DFT results

Crystal; Space group; System; Method; Volume [A^3/atom]; experiment
tetragonal Co3Ni5; No. 119; -; MACE-MPA-0 (machine-learned potential); 11.0; -
tetragonal HfPd4Pt2Zr; No. 123; -; r²SCAN; 16.0; -
Ba2CuO2Cl2; I4/mmm; -; r²SCAN; 20.0; -
rhombohedral S6SeSn7; No. 148; +2.25% isotropic strain within the (11-20) plane; PET-MAD-S 1.6 (machine-learned potential); 26.1; -
Sc2Cu2Ga; P4/mbm; +1.2% uniaxial strain along [110]; PET-OMat-S (machine-learned potential); 17.1; -
tetragonal Pt8Rh; No. 139; -; HSE; 15.0; -
FeCo4Ga3; R-3m; -3% biaxial strain in the (0001) plane; GGA-PBEsol; 10.9; -
YRu2GeP; I4mm; -; HSE; 16.4; -
hexagonal KLaO2; No. 194; at 10 GPa; PBEsol+D3(BJ); 15.9; KLaO2 (R-3m) at ambient pressure: volume 18.49 Å³/atom (diffraction)
hexagonal InSr; No. 194; -; MS1; 41.6; -
rhombohedral As2KSn2; No. 166; -; GGA-PBEsol; 27.9; -
hexagonal MgNSc2; No. 194; -; MACE-MPA-0 (machine-learned potential); 18.0; -
rhombohedral Co3Ni2Pd2; No. 160; -1% isotropic strain within the (11-20) plane; MACE-MPA-0 (machine-learned potential); 12.3; -
triclinic C20H17N3O3; No. 1; at 1.5 GPa; MACE-MPA-0+D3(BJ) (machine-learned potential); 9.3; C20H17N3O3 (P1) at ambient pressure: volume 10.45 Å³/atom (293 K, diffraction)
rhombohedral BiCs6SbSe6; No. 160; -; r²SCAN; 42.1; -
cubic IrNi4W; No. 216; -0.5% isotropic strain within the (001) plane; GGA-PBEsol; 11.5; -
cubic Pt3Ta; No. 221; -; mBEEF; 15.1; Pt3Ta (Pmmn): volume 15.39 Å³/atom (diffraction)
LaZn2GaAl; Imm2; at 8 GPa; PET-OMat-S (machine-learned potential); 18.3; -
trigonal Au2CoInPd; No. 156; under uniaxial strain of -2% in the [0001] direction; GGA-PBEsol; 17.4; -
Ta2TiSi3C6; P3m1; +3% biaxial strain in the (11-20) plane; HSE; 12.5; -
trigonal Ba3OS2; No. 164; P-3m1-type order, 33% pairs of dissimilar atoms; GGA-PBEsol; 27.6; -
hexagonal C2Cr4GaNi; No. 187; -; GGA-PBEsol; 10.4; -
tetragonal Al2MoRh3; No. 123; under uniaxial strain of +0.75% in the [001] direction; r²SCAN; 13.7; -
rhombohedral Cr6Fe7; No. 166; +2% isotropic strain within the (0001) plane; MEAM (force field); 12.5; -